DFT results

HfZrSiGeO₈ (I4̄m2, no. 119) / MACE-MPA-0 (machine-learned potential) / bulk modulus 201 GPa
Zr₂NbN₃ (P3̄m1, no. 164), (101̄0) face, 8.3 Å thick / PBEsol / mean distance to the nearest neighbour 2.117 Å / distance between the film's outermost nuclei 6.987 Å / shortest distance between two atoms 1.955 Å
Ti₂GeO₆ (C222, no. 21) / HSE06 (remark: doubtful: it includes the strain energy of another functional's geometry) / energy of mixing from TiO2 and GeO2 in the P6222 structure -19.27 meV/atom
selenium (Se) (P3₁21, no. 152) / LDA / volume 23 Å³/atom; vs experimental value: volume = 26.10 Å³/atom (diffraction)
B₃N₂P (P3m1, no. 156), C_N defect (site 2 of 2), 1 out of 8 / r2SCAN / density of states within about 0.4 eV of the Fermi level 0.040 states/eV per atom
ordered Ge₀.₄Si₀.₆ (P1̄, no. 2), As_Si defect (next to 3 Ge and 1 Si), 1 out of 18 / PBE (remark: doubtful: it includes the strain energy of another functional's geometry) / substitution energy 0.6 eV
ordered Cd₀.₅Hg₀.₅Te (R3m, no. 160), neutral Te_Cd defect, 28-atom simulation cell / HSE06 / net spin moment of the cell 0.003 μB / largest spin moment on one atom 0.002 μB
Ti₈C₅ (R3̄m, no. 166), neutral V_C defect (site 1 of 3), 26-atom simulation cell / PBE / mean outward shift of the defect site's first shell of neighbours 0.060 Å / largest shift of a host atom 0.064 Å
Nb₂WMoO₈ (Pmmm, no. 47), As_O defect (next to 1 Nb and 2 W), 12.5% As-doped / PBE / density of states within about 0.4 eV of the Fermi level 0.507 states/eV per atom
ruthenium (Ru), (10-10) film, ~9 Å thick, outermost Ru replaced by Pt / LDA / density of states within about 0.2 eV of the Fermi level 1.363 states/eV per atom
YLuB₄C₄ (P4/m, no. 83) / r2SCAN / density 5.926 g/cm³ / mean distance to the nearest neighbour 1.743 Å / lattice constant a 5.318 Å / lattice constant c 3.519 Å / mean distance from Y to its 16 nearest neighbours 2.690 Å / mean distance from Lu to its 16 nearest neighbours 2.682 Å
Pt₃CuAl₈ (Cmmm, no. 65), Sn_Al defect (next to 4 Pt), 1 out of 16 / optB88-vdW (remark: doubtful: it includes the strain energy of another functional's geometry) / substitution energy 1.2 eV
rhombohedral antimony, As_Sb defect, 6.25% As-doped / LDA (remark: doubtful: the k-mesh, or the interpolation on it, may be too coarse) / density of states within about 0.4 eV of the Fermi level 0.200 states/eV per atom
ordered Sb₂Se₀.₇₅S₂.₂₅ (Pm, no. 6) / r2SCAN / hole mass (harmonic mean over directions) 0.848 m_e
YNbO4 (P2/c) / HSE06 / calculated smallest direct gap 5.313 eV; vs experimental value: YNbO4 (C2/c): optical gap = 4.4 eV (luminescence excitation spectrum)
CdZn₅S₆ (P3m1, no. 156), neutral V_Zn defect (site 1 of 5), vs. pure elements, 36 atoms/cell / LDA (remark: doubtful: it includes the strain energy of another functional's geometry) / defect formation energy 4.2 eV